Computed values

Formula & Space group & Case & Theory & Remark & Result & experiment \\
\hline
monoclinic AgYS2 & C2/m & - & r2SCAN & - & harmonic mean of the directional hole effective masses 0.479 m_e & - \\
tetragonal HfTe & P4/nmm & - & r2SCAN+D3(BJ) & - & mean density of states in a window of roughly ±0.4 eV centred on EF 0.592 states/eV per atom & - \\
Cu4Ni2Sn3Sb3 & R32 & - & PET-OMat-S (machine-learned potential) & - & K0 91 GPa & - \\
orthorhombic HgAg2GeS2Se2 & Fmm2 & - & B1WC & - & computed minimum direct energy gap 0.788 eV & - \\
cubic VAu3Se4 & P-43m & +0.75% (110) biaxial strain & PBEsol+DMFT & - & computed band gap Eg 0.0 eV & - \\
orthorhombic RhMoV6 & Cmmm & - & PBEsol & - & K0 228 GPa & - \\
Cs3AuI2 & I4/mmm & on the lattice of Rb3AuI2 & r2SCAN & - & one-third of the trace of the high-frequency dielectric tensor 3.207; long-wavelength refractive index n∞ averaged over polarisation directions 1.791; extraordinary minus ordinary refractive index -0.004 & - \\
orthorhombic Zn2Ni3La & Cmmm & - & HSE06 & - & V/N 15 Å³/atom & - \\
hexagonal V4C2PS & P-6m2 & - & HSE06 & - & mean density of states in a window of roughly ±0.2 eV centred on EF 0.401 states/eV per atom & - \\
rhombohedral Na2CsP & R-3m & - & PBEsol & - & lowest zone-center optical phonon frequency (negative if imaginary) 34.01 cm-1 & - \\
monoclinic Al4Ga2N3As3 & Cm & - & PET-MAD-S 1.6 (machine-learned potential) & - & GH 54.21 GPa; VRH Young's modulus 137.5 GPa; VRH Poisson's ratio 0.268; polycrystalline P-wave velocity 6.214 km/s; polycrystalline transverse sound velocity 3.499 km/s; Debye temperature from elastic wave velocities 459.3 K & - \\
Ti2AgCu & P4mm & - & EAM (force field) & doubtful: it relaxed to a cell whose proportions differ from the given one's by over 8% & lowest zone-center optical phonon frequency (negative if imaginary) 128.7 cm-1 & - \\
VRu2Si & Fm-3m & at 2.5 GPa & PBEsol & not the ground state & V/N 13 Å³/atom & - \\
monoclinic La3SbBiAs & C2/c & - & PET-MAD-S 1.6 (machine-learned potential) & - & V/N 34 Å³/atom & - \\
tetragonal Ru5TiSi4 & P4/mmm & - & WC & - & V/N 13 Å³/atom & - \\
alpha-titanium & - & shear strain of +1.5% between the [11-20] and [1-100] directions & WC & - & mean density of states in a window of roughly ±0.2 eV centred on EF 1.173 states/eV per atom; average Fermi velocity 2.628 10⁵ m/s & - \\
tetragonal Au3Hf2Mg & P4/mmm & pressure: 7.5 GPa & PET-OMat-S (machine-learned potential) & without LO-TO splitting & highest optical phonon frequency at Γ 264 cm-1 & - \\
rhombohedral GaSb3Se4Te2 & R3m & +0.8% (0001) biaxial strain & BEEF-vdW & - & total energy per atom referenced to zero strain 0.846 meV per atom; half-trace of the in-plane stress tensor (compression negative) 0.586 GPa & - \\
monoclinic PtSn2S3Se3 & Cm & - & rVV10 & without LO-TO splitting & highest optical phonon frequency at Γ 301 cm-1 & - \\
cubic Cu3Hf & Pm-3m & - & SevenNet-0 (machine-learned potential) & - & K0 96 GPa & - \\
cubic ordered Ge0.5Si2.5N4 & F-43m & uniaxially strained by +0.8% along [111] & PBEsol & - & computed band gap Eg 3.3 eV & - \\
trigonal LaLi2AgP2 & P-3m1 & uniaxially strained by -1.5% along [0001] & PBEsol+D3(BJ) & - & V/N 17 Å³/atom & - \\
trigonal ZnAuLaSb2 & P3m1 & - & PBEsol & - & formation energy -0.6 eV atom⁻¹ & - \\
β-gallium oxide & C2/m & uniaxially strained by +1% along [010] & GFN1-xTB (tight binding) & - & V/N 11 Å³/atom & unstrained Ga2O3 (C2/m): volume = 10.44 Å³/atom (273 K, diffraction) \\